## CaMgAsCl (Pmm2)
r²SCAN results
remark: doubtful: the gap is so narrow that the bands may be inverted
hole effective mass (harmonic mean over directions): 0.293 m0

## LaY3Mn4Si4 (P4mm)
GGA-PBE results
ΔE$_{f}$: -0.6 eV per atom

## ZnO (Fm-3m, no. 225), keeping the NiO lattice
GGA-PBEsol results
compression modulus: 306 GPa
experiment: ZnO (Fm-3m): bulk modulus 194 GPa (powder, 300 K, high-pressure X-ray diffraction)

## Cs$_{2}$Ni$_{2}$Cl$_{3}$I$_{3}$ (Cm, no. 8), FM spin arrangement
GGA-PBE results
atomic volume: 35 Å^3/atom

## In$_{2}$ClI (P4/mmm, no. 123)
GGA-PBE results
remark: without LO-TO splitting
highest-frequency Γ mode without LO–TO splitting: 78 1/cm

## Rb2Cr6O13 (C2/m)
PBE+U results
net magnetization: 0.6 μB/atom

## RuIrCo (P3m1, no. 156), -1% strain applied along the [11-20] axis
AM05 results
net magnetization: 0.0 μB/atom

## MoTi$_{2}$VO$_{8}$ (Cmm2, no. 35)
GGA-PBE results
average DOS within approximately ±0.4 eV of the Fermi level: 0.380 states/eV per atom
near-E$_{F}$ spin polarization: 69.84 %
largest local magnetic moment (spin contribution): 1.399 Bohr magnetons

## BaAl$_{4}$ (I4/mmm, no. 139), under an applied pressure of 2 GPa
optB86b-vdW results
atomic volume: 23 Å^3/atom

## perovskite-type GdRh$_{3}$B, +4.5% shear deformation between [110] and [001]
GGA-PBEsol results
theoretical band gap: 0.0 eV
experiment: unstrained GdRh3B (Pm-3m): band gap 0 eV (metallic, no gap)

## Y$_{3}$GaN$_{4}$ (P3m1, no. 156), under an applied pressure of 16 GPa
GGA-PBE results
length of lattice vector a: 3.805 Å
c: 9.255 Å
D$_{calc}$: 5.617 g cm⁻³
mean nearest-neighbour distance: 2.197 Å
shortest Ga nearest-neighbour distance: 2.197 Å
largest Ga–ligand distance in the first coordination shell: 2.197 Å

## In$_{5}$Al$_{2}$GaSe$_{8}$ (C2, no. 5), keeping the In$_{5}$Al$_{2}$GaTe$_{8}$ lattice
optB88-vdW results
theoretical band gap: 0.4 eV

## InGa$_{2}$Sb$_{3}$ (C222, no. 21)
r²SCAN results
remark: without LO-TO splitting
highest-frequency Γ mode without LO–TO splitting: 213 1/cm

## In$_{2}$GaBi$_{3}$ (C222, no. 21), biaxially strained by +0.8% in the (100) plane
PBE+D3(BJ) results
theoretical band gap: 0.0 eV

## TiTaW$_{6}$ (Pmmm, no. 47), biaxially strained by -0.8% in the (001) plane
AM05 results
average DOS within approximately ±0.2 eV of the Fermi level: 0.499 states/eV per atom

## Au$_{4}$In$_{3}$Sn (Pmm2, no. 25), biaxially strained by -1.5% in the (010) plane
PET-OMat-S (machine-learned potential) results
atomic volume: 22 Å^3/atom